Calculated properties

Hg2ZnSe3 (P-3m1) was studied in rSCAN (remark: doubtful: it includes the strain energy of another functional's geometry), where its formation enthalpy equals -0.26 eV atom⁻¹.
Within HISS, C₂Ge₁₃Si (Cm) (-3% uniaxial strain along [001]) is found to have a strain energy of 9.331 meV per atom and an axial stress under uniaxial loading (tensile positive) of -5.317 GPa.
Within LDA, HfZr2S5Te (P1) (+2% biaxial strain in the (001) plane) is found to have a theoretical minimum direct band gap of 1.124 eV.
AlAs₃Ga₃P (P3m1) was studied in r2SCAN, where its formation enthalpy equals -0.50 eV atom⁻¹.
C₄NbTa₃ (Fmm2) (on the lattice of NbW3C4) was studied in HSE06, where its D(E) averaged from about 0.2 eV below to about 0.2 eV above E_F equals 0.569 states/eV per atom.
Within PBEsol, Zn5HgS4Se2 (P3m1) is found to have a formation enthalpy of -0.64 eV atom⁻¹.
Within r2SCAN+D3(BJ), C₁₀H₁₂N₂O₈S₂ (P1̄) (at 1 GPa) is found to have an atomic volume of 9.6 Å³/atom. In experiments on C10H12N2O8S2 (P-1) at ambient pressure, the volume is 10.53 Å³/atom (diffraction).
Cu₄Zn₃ (Immm) (at 5 GPa) was studied in HSE06, where its D(E) averaged from about 0.2 eV below to about 0.2 eV above E_F equals 0.228 states/eV per atom.